Calculated properties

AlLaO6Te (P-31c) / G₀W₀@r²SCAN / bandgap calculated with G0W0 6.57 eV
O14Ta3Tl3Zn2 (R-3m) / G₀W₀@r²SCAN / bandgap calculated with G0W0 1.70 eV
MgNa6O16S4 (P1) / G₀W₀@r²SCAN / bandgap calculated with G0W0 9.40 eV
rubidium orthoborate (R-3c) / G₀W₀@r²SCAN / bandgap calculated with G0W0 4.45 eV
tricalcium tungstate (R3), against: GaN / G₀W₀@r²SCAN / bandgap calculated with G0W0 5.66 eV; vs expt.: Ca3WO6 (P21/c): band gap 3.6 eV (powder, diffuse reflectance)
InNO4 (P2_1/c) / G₀W₀@r²SCAN / bandgap calculated with G0W0 4.63 eV
BCsI4 (F-43m) / G₀W₀@r²SCAN / bandgap calculated with G0W0 4.57 eV
AgAu11Be6O24 (C2/m) / G₀W₀@r²SCAN / bandgap calculated with G0W0 2.53 eV
tetragonal sodium metatantalate / G₀W₀@r²SCAN / bandgap calculated with G0W0 4.21 eV; vs expt.: NaTaO3 (perovskite): band gap 4.0 eV (undoped photocatalyst)
InCrNbO7 (P-3) / G₀W₀@r²SCAN / bandgap calculated with G0W0 4.05 eV
GaGeH3CO3 (R-3) / G₀W₀@r²SCAN / bandgap calculated with G0W0 6.80 eV
AlBiO6Sr2 (P2_1/c), against: water / G₀W₀@r²SCAN / bandgap calculated with G0W0 2.95 eV
O6PbTi2 (Pbcn) / G₀W₀@r²SCAN / bandgap calculated with G0W0 3.29 eV
CaO12Pb2Te2Zn (P-3) / G₀W₀@r²SCAN / bandgap calculated with G0W0 3.09 eV
BiCdO6Sb (P312) / G₀W₀@r²SCAN / bandgap calculated with G0W0 2.41 eV
lead fluoride iodide (P4/nmm), against: water / G₀W₀@r²SCAN / bandgap calculated with G0W0 3.43 eV
RbPO3 (Cmcm) / G₀W₀@r²SCAN / bandgap calculated with G0W0 8.34 eV
HLaO2SeSr (R-3m) / G₀W₀@r²SCAN / bandgap calculated with G0W0 3.89 eV
KNaLiBiO4 (P2/c), against: water / G₀W₀@r²SCAN / bandgap calculated with G0W0 3.48 eV
gallium(II) oxide (R-3m) / G₀W₀@r²SCAN / bandgap calculated with G0W0 2.28 eV
CsLiBa2Th4N3F13 (Cmmm) / G₀W₀@r²SCAN / bandgap calculated with G0W0 4.67 eV
Cd4ClHHg3O7 (P2/m) / G₀W₀@r²SCAN / bandgap calculated with G0W0 2.41 eV
cesium monosilicide (C2/c) / G₀W₀@r²SCAN / bandgap calculated with G0W0 2.55 eV
carborundum (P-3m1) / G₀W₀@r²SCAN / bandgap calculated with G0W0 1.54 eV; vs expt.: SiC (phase not stated): band gap 3.26 eV